Calculated properties

evGW@r2SCAN predicts that monoclinic CaCrF₅ [#15] has a computed bandgap of 8.83 eV. PBEsol gives tetragonal La₃Y₁₂Sc [#123] a unit cell dimension a of 4.994 Å and a cell length c of 19.98 Å. r2SCAN+D3(BJ) gives monoclinic As₂OS₂ [#12] (remark: doubtful) a harmonic mean of the directional hole effective masses of 0.988 m_0. r2SCAN+SOC gives orthorhombic TaSi₂C₃ [#36] a formation energy per atom of -0.08 eV per atom. AM05 predicts that a Ta_Fe center (12-fold site) in triclinic Fe₃Al₂Si₃ [#2] (on 1 of 12 sublattice sites) (remark: doubtful: it includes the strain energy of another functional's geometry) has a substitutional energy of 3.49 eV. PBE0 predicts that rhombohedral La₂ScAlO₆ [#146] has a computed maximum gap around the Fermi energy of 6.470 eV and a computed energy gap between occupied and unoccupied states of 6.470 eV. PBEsol predicts that cubic PuSb [#225] has a magnetic moment per atom of 2.50 μ_B/atom. Measurements on it find a saturation moment per atom of 0.34 μB (single crystal, 5 K, SQUID magnetization). r²SCAN predicts that a neutral V_Au center in orthorhombic Hf₂ZrIrAu₂Al₃ [#38] (36-site supercell) has an average displacement of first-nearest-neighbor atoms away from the defect site of 0.002 Å and a maximum atomic displacement in the host lattice of 0.064 Å. PBEsol predicts that the (010) surface of Ca2MgPAs [Cmc21] (7.9 Å film) has a computed direct band gap of 1.155 eV. r2SCAN+SOC gives the hexagonal Ti₄InSiC₂ (112̄0) surface [#187] (4.6 Å thick film) a work function Φ of 3.59 eV. PBEsol predicts that PdAu2In6 [Immm] has a Debye temperature (elastic) of 205.2 K. MACE-MPA-0 (machine-learned potential) gives a neutral V_Sc center in trigonal Sc₃Ru₂In₃ [#157] (supercell size: 24 atoms, reference: pure elements) a formation energy E_f of 2.95 eV. HISS predicts that monoclinic Sr₂Ir₂Sn [#15] has a near-Fermi-level density of states (DOS, window half-width ≈ 0.2 eV) of 0.102 states/eV per atom. rMS-RPBEl gives the cubic LaNiBi (1 1 0) surface [#216] (7.0 Å thick film) a computed bandgap of 0.00 eV. r²SCAN gives a Hg_Tl center in a sheet of CaTlI₃ (on 1 of 6 sublattice sites) a total spin magnetic moment of the cell of 1 Bohr magnetons and a largest atomic spin magnetic moment of 0.379 Bohr magnetons. r2SCAN+rVV10 predicts that the (110) surface of Ti2CoPd [P4/mmm] (7.9 Å film) (remark: doubtful) has a work function Φ of 4.15 eV. r2SCAN+D3(BJ) predicts that a Zr_Nb center in tetragonal Ti₄NbAl₁₁ [#99] (on 1 of 4 sublattice sites) has a near-Fermi-level density of states (DOS, window half-width ≈ 0.4 eV) of 0.397 states/eV per atom. SOGGA gives a Cu_Zn center in monoclinic Zn₂SiO₅ [#8] (on 1 of 8 sublattice sites) a total spin magnetic moment of the cell of 1 Bohr magnetons and a largest atomic spin magnetic moment of 0.528 Bohr magnetons. r²SCAN gives monoclinic Ba₃Zn₄Ga₂ [#12] (remark: doubtful: the cells may differ in a second way, such as a distortion that only some of them made, so their differences needn't come from the stated change) a near-Fermi-level density of states (DOS, window half-width ≈ 0.4 eV) of 0.764 states/eV per atom. PBEsol gives a (110)-oriented film of Sc₂HfGa (thickness ≈ 9 Å, indices referred to the ordered cell, In substituted for the outermost Ga) a nearest-neighbor distance averaged over all atoms of 2.912 Å, a z_max − z_min of the atomic positions of 7.355 Å and a dNN between a substituted site and the rest of the film of 2.972 Å. HSE06 gives trigonal Mg₃RhAl₃Si₂ [#157] a near-Fermi-level density of states (DOS, window half-width ≈ 0.4 eV) of 0.292 states/eV per atom. PBEsol gives tetragonal Ca₆ZnGa [#139] a bulk modulus of 25 GPa. HSE06+D3 gives SbTeBr [P3m1] a Hill-averaged shear modulus GH of 11.70 GPa, a Hill-averaged Young's modulus of 29.10 GPa, an elastic stiffness coefficient c11 of 56.75 GPa, an elastic stiffness coefficient c12 of 14.72 GPa, an elastic stiffness coefficient c13 of 8.36 GPa and an elastic stiffness coefficient c33 of 19.20 GPa. PET-MAD-S 1.6 (machine-learned potential) predicts that tetragonal Na₂ZnSiSe₄ [#82] has an elastic stiffness coefficient c11 of 65.24 GPa, an elastic stiffness coefficient c12 of 24.66 GPa, an elastic stiffness coefficient c13 of 27.96 GPa, an elastic stiffness coefficient c33 of 26.82 GPa and an elastic stiffness coefficient c44 of 18.77 GPa.